Simulation summary

r²SCAN run on NiSi (space group Pmmn), Al(Si), 1 in 16 finished: lattice constant a = 2.925 Å, lattice constant b = 3.307 Å, lattice constant c = 4.693 Å, mean distance from the doped site to its 6 nearest neighbours = 2.416 Å, change in volume per atom = 0.276 %
r²SCAN run on Zr3Ti2Si3 (space group P6_3/mcm), Ag(Ti), 1 in 8 finished: lattice constant a = 7.797 Å, lattice constant c = 5.351 Å, mean distance from the doped site to its 8 nearest neighbours = 2.792 Å, change in volume per atom = 0.519 %
GGA-PBEsol run on Sc2AlN3 (space group P-3m1), O(N) (next to 3 Al and 3 Sc), 1 in 12 finished: lattice constant a = 3.068 Å, lattice constant c = 7.510 Å, mean distance from the doped site to its 6 nearest neighbours = 2.204 Å, change in volume per atom = -0.351 %
GGA-PBEsol run on In2GaSb2As (space group Imm2) finished: lattice constant a = 4.403 Å, lattice constant b = 13.27 Å, lattice constant c = 6.223 Å, density = 5.644 g/cm³, mean distance to the nearest neighbour = 2.610 Å, shortest distance between two atoms = 2.551 Å
GGA-PBEsol run on GeSi4C (space group P3m1), Bi(Ge), under -2% of biaxial strain in the (0001) plane (on the ordered crystal's own axes), 1 in 4 finished: lattice constant a = 3.540 Å, lattice constant c = 9.340 Å, mean distance from the doped site to its 4 nearest neighbours = 2.606 Å, change in volume per atom = 2.047 %
GGA-PBE run on HfNbAlC (space group P-6m2), Zr(Nb) (site 1 of 2), 25% Zr finished: lattice constant a = 3.209 Å, lattice constant c = 28.60 Å, mean distance from the doped site to its 3 nearest neighbours = 2.273 Å, change in volume per atom = 2.401 %
GGA-PBEsol run on HfSeTe, sheet finished: lattice constant a = 3.798 Å, height between the outermost atoms = 3.340 Å
GGA-PBEsol run on In3GaP3Sb (space group Pm) finished: lattice constant a = 7.268 Å, lattice constant b = 4.179 Å, lattice constant c = 7.306 Å
r2SCAN+D3(BJ) run on AlSe (space group P-6m2), S(Se) (site 2 of 2), 1 in 16 finished: lattice constant a = 3.730 Å, lattice constant c = 16.38 Å, mean distance from the doped site to its 3 nearest neighbours = 2.332 Å, change in volume per atom = -0.844 %
GGA-PBE run on NaYbS2 (space group R-3m) finished: lattice constant a = 3.914 Å, lattice constant c = 20.00 Å, density = 4.884 g/cm³, mean distance to the nearest neighbour = 2.759 Å, shortest distance between two atoms = 2.706 Å [lab value: a = 3.901, c = 19.736 Å (293 K, diffraction)]
PBE+D3(BJ) run on VSn2S3Se3 (space group Cm) finished: lattice constant a = 13.03 Å, lattice constant b = 3.621 Å, lattice constant c = 8.592 Å, density = 5.197 g/cm³, mean distance to the nearest neighbour = 2.518 Å, β of the conventional cell = 101.6 °
rev-vdW-DF2 run on CuSe2O5 (space group P-1), Bi(Cu), 1 in 4 finished: lattice constant a = 5.081 Å, lattice constant b = 6.682 Å, lattice constant c = 8.126 Å, mean distance from the doped site to its 4 nearest neighbours = 2.297 Å, change in volume per atom = 6.643 %
GGA-PBE run on cuprite (Cu2O), N(O), 1 in 8 finished: lattice constant a = 4.316 Å, mean distance from the doped site to its 4 nearest neighbours = 1.826 Å, change in volume per atom = -0.577 %
GGA-PBEsol run on Pb3Zr2TiO9 (space group Pm), P(O) (site 8 of 9), 11.1% P finished: lattice constant a = 4.054 Å, lattice constant b = 3.995 Å, lattice constant c = 13.84 Å, mean distance from the doped site to its 2 nearest neighbours = 2.770 Å, change in volume per atom = 7.774 %
GGA-PBEsol run on MoB (space group I41/amd) finished: lattice constant a = 3.104 Å, lattice constant c = 16.90 Å, density = 8.711 g/cm³, mean distance to the nearest neighbour = 2.084 Å, shortest distance between two atoms = 1.864 Å [lab value: a = 3.11 Å (MoB type), density 8.77 g/cm³ (tetragonal, X-ray density)]
GGA-PBEsol run on Ga4Al2SbAs5 (space group P3m1), Be(Al) (site 2 of 2), 12.5% Be finished: lattice constant a = 4.020 Å, lattice constant c = 20.02 Å, mean distance from the doped site to its 4 nearest neighbours = 2.296 Å, change in volume per atom = -1.586 %